Computed values

Compound & Space group & System & Method & Remark & Result & expt. \\
\hline
Ba2 Hf1 O6 Zr1 & P4/mmm & - & PET-MAD-S 1.6 (machine-learned potential) & - & mean atomic volume 14.7 A^3/atom & - \\
Al3InP4 & P-43m & +1% biaxial strain in the (001) plane & SevenNet-l3i5 (machine-learned potential) & without LO-TO splitting & ω$_{max}$(Γ) 388 cm⁻¹ & - \\
C2 Eu1 Os1 & Cmcm & - & PBE+U & - & unit cell dimension a 4.767 Å; b lattice parameter 6.009 Å; c lattice constant 8.789 Å & - \\
A15 V$_{3}$As & - & +0.5% biaxial strain in the (110) plane & B3LYP & - & calculated bandgap energy 0.00 eV & unstrained V3As (A15, Pm-3n): band gap 0 eV (a metal, no gap) \\
Se1 Te1 Zn2 & P3m1 & - & Stillinger-Weber (force field) & - & mean atomic volume 25.6 A^3/atom & - \\
Ca1 Ga2 & P6$_{3}$/mmc & at 2 GPa & DFT-PBE & - & mean atomic volume 20.9 A^3/atom & - \\
C5 Si4 Sn1 & Imm2 & +1% biaxial strain in the (001) plane, other dimensions held & mBJ & - & calculated bandgap energy 1.75 eV & - \\
Ge3 Hf1 O8 & C2/m & on the lattice of TiGe3O8 & DFT-PBEsol & - & effective mass of electrons 0.32 m₀ & - \\
Ge1 O8 Sn3 & Cmmm & - & DFT-PBE & - & calculated E$_{g}$ (direct) 0.956 eV & - \\
Mo1 S2 Te2 W1 & - & isolated sheet, +3% biaxial strain in its plane & DFT-PBEsol & - & E$_{vac}$ − E$_{CBM}$ 4.13 eV & - \\
S2 Se1 Zn3 & Cm & -2.4% uniaxial strain along [100] & HSE06@PBE & - & calculated bandgap energy 2.87 eV & - \\
GaAlN2 & R3m & +3% biaxial strain in the (0001) plane, other dimensions held & PET-MAD-S 1.6 (machine-learned potential) & - & ΔE vs. the undeformed cell 29.60 meV atom⁻¹; direction-averaged in-plane stress σ$_{ip}$ (positive for tension) 13.64 GPa & - \\
Fe1 Ir2 Mn1 O6 & C2/m & - & PBE+U & - & ΔE$_{f}$ -1.14 eV per atom & - \\
Ba2S3 & I41md & - & DFT-PBE & - & VRH shear modulus G 12.51 GPa; E$_{VRH}$ 33.30 GPa; elastic stiffness coefficient c$_{11}$ 59.32 GPa; elastic stiffness coefficient c$_{12}$ 3.67 GPa; elastic stiffness coefficient c$_{13}$ 27.58 GPa & - \\
Al1 N4 Y3 & P$\bar{4}$3m & - & DFT-PBEsol & without LO-TO splitting & ω$_{max}$(Γ) 588 cm⁻¹ & - \\
Br7 I1 Sr4 & Cm & - & AM05 & doubtful & hole effective mass m$_{h}$* harmonically averaged over directions 2.148 m₀ & - \\
Ba2 O6 Pb1 Sn1 & Fm$\bar{3}$m & at 6 GPa & DFT-r2SCAN & - & mean atomic volume 14.4 A^3/atom & - \\
C1 Ge2 Si2 Sn1 & Cm & - & DFT-r2SCAN & - & mean atomic volume 18.9 A^3/atom & - \\
Ga2 S2 Te1 & I4$_{1}$md & - & DFT-PBEsol & - & effective mass of electrons 0.37 m₀ & - \\
Cu1 O2 Sn1 & P4mm & - & rev-vdW-DF2 & doubtful & average v$_{F}$ 3.655 10⁵ m/s & - \\
Ag1 Bi1 O2 & P4mm & at 4.5 GPa & DFT-r2SCAN & - & calculated bandgap energy 0.37 eV & - \\
Co1 In1 Pd1 Zn1 & F$\bar{4}$3m & at 4 GPa & DFT-PBEsol & - & average v$_{F}$ 3.482 10⁵ m/s; spin polarization near E$_{F}$ -50.86 %; highest spin magnetic moment among all atomic sites 0.982 Bohr magnetons & - \\
Co3 Ir3 Mo1 Nb1 & Pm & - & optB88-vdW & - & D(E) averaged from about 0.2 eV below to about 0.2 eV above E$_{F}$ 0.771 states/eV per atom; spin polarization near E$_{F}$ 10.89 %; highest spin magnetic moment among all atomic sites 0.511 Bohr magnetons & - \\
cotunnite-type PbBr$_{2}$ & Pnma & - & PW91 & - & calculated E$_{g}$ (direct) 3.255 eV & band gap 4.1 eV (8 K, two-photon excitation spectroscopy) \\
Pt1 S1 Se3 Zr1 & - & isolated sheet & DFT-PBEsol & doubtful & ionization potential (IP) 5.39 eV & - \\
Ge2 Sc2 Te5 & P$\bar{3}$m1 & - & optB86b-vdW & - & effective mass of electrons 0.53 m₀ & - \\
Ba1 Cr1 O3 Rb1 & Cmce & - & PBE+U & - & magnetic moment per atom 0.50 μ_B/atom & - \\
rhombohedral BaTiO$_{3}$ & - & +0.8% uniaxial strain along [0001] & DFT-PBEsol & - & mean atomic volume 12.9 A^3/atom & unstrained BaTiO3 (R3m): volume 12.84 Å³/atom (diffraction) \\
Cd2 S1 Se1 & Cm & +4.5% shear strain between [100] and [010] & DFT-PBE & - & hole effective mass m$_{h}$* harmonically averaged over directions 0.248 m₀; ΔE vs. the undeformed cell 2.501 meV atom⁻¹; shearing stress (τ) 0.638 GPa & - \\
Hf1 Mo2 Si2 Zr1 & Pmc2$_{1}$ & +0.8% biaxial strain in the (001) plane & DFT-PBEsol & - & mean atomic volume 16.5 A^3/atom & - \\
Al1 B4 N5 & Cm & - & rev-vdW-DF2 & - & min. optical phonon freq. at Γ (imag. as negative) 124.5 cm⁻¹ & - \\
Co1 Gd1 Ni4 & Cmmm & - & DFT-PBEsol & - & D(E) averaged from about 0.2 eV below to about 0.2 eV above E$_{F}$ 1.201 states/eV per atom; spin polarization near E$_{F}$ -53.14 %; highest spin magnetic moment among all atomic sites 6.718 Bohr magnetons & - \\